DFT results

Calculations on A15 Nb$_{3}$Sb with GGA-PBEsol yield a D$_{calc}$ of 9.272 g/cm3, an average distance from each atom to its closest neighbor of 2.695 Å, a length of lattice vector a of 5.235 Å and a mean separation ⟨d⟩ between antimony and its 12 closest neighbors of 2.926 Å. Experimentally, it has a density of 8.83 g/cm³ (β-W) and a = 5.26 Å (powder). Calculations on antifluorite sodium selenide (biaxially strained by +2% in the (110) plane) with GGA-PBEsol yield a B$_{0}$ of 22 GPa. With revPBE, we obtain for ZrNbC (space group R3m) a density of states N(E) averaged over approximately E$_{F}$ ± 0.2 eV of 0.669 states/eV per atom and an average electron speed at the Fermi level of 3.825 10⁵ m/s. Calculations on GaAl2P2As (space group P3m1) (+3% biaxial strain in the (0001) plane) with GGA-PBEsol yield a length of lattice vector a of 4.029 Å, a c-axis lattice parameter of 9.436 Å, a D$_{calc}$ of 3.262 g/cm3, an average distance from each atom to its closest neighbor of 2.395 Å, a d$_{min}$(Al–first shell) of 2.367 Å and a distance from Al to its farthest first-shell neighbor of 2.463 Å. With GGA-PBE, we obtain for wurtzite CdS (space group P63mc) a volume of 25.9 Å³ per atom. As measured, it has a volume of 25.12 Å³/atom (diffraction). With SevenNet-l3i5 (machine-learned potential), we obtain for CaZn$_{2}$Sb$_{2}$ (space group P$\bar{3}$m1) (biaxially strained by +2% in the (0001) plane) a volume of 26.8 Å³ per atom. In experiments on unstrained CaZn2Sb2 (P-3m1), the volume is 25.50 Å³/atom (diffraction). With GGA-PBEsol, we obtain for Au (space group Fm-3m) (+3% biaxial strain in the (110) plane) a volume of 17.5 Å³ per atom. In experiments on unstrained Au (Fm-3m), the volume is 16.96 Å³/atom (diffraction). With GGA-PBEsol, we obtain for Ca$_{3}$NSb (space group Pm$\bar{3}$m) (+0.8% strain applied along the [001] axis) an electron band mass of 0.14 m₀. Calculations on YGaN$_{2}$ (space group P$\bar{4}$m2) (biaxially strained by -1% in the (001) plane) with PBEsol on HSE06 bands+SOC (remark: doubtful) yield a 300 K electron mobility averaged over x, y and z of 449.5 cm²/(V s), an electron mobility at 300 K averaged over directions in the strained plane of 433.5 cm²/(V s), an electron mobility μ$_{e}$ normal to the strain plane at 300 K of 481.4 cm²/(V s), a p-type carrier mobility at 300 K (orientational average) of 38.84 cm²/(V s), a μ$_{h}$ (strain-plane average, 300 K) of 27.71 cm²/(V s) and an out-of-plane hole mobility at 300 K (normal to the strain plane) of 61.10 cm²/(V s). Calculations on Ta$_{2}$Mo$_{2}$CN (space group I$\bar{4}$m2) with GGA-PBEsol yield a volume of 12.6 Å³ per atom. Calculations on PtCu$_{2}$ (space group P$\bar{3}$m1) with r²SCAN yield a basal-plane ρλ of 7.187 10⁻¹⁶ Ω m² and a ρ × λ parallel to the c axis of 11.09 10⁻¹⁶ Ω m². Calculations on NiPd (space group I41/amd) with PET-OMat-S (machine-learned potential) yield a lowest zone-centre optic mode frequency (negative when imaginary) of 146.4 1/cm.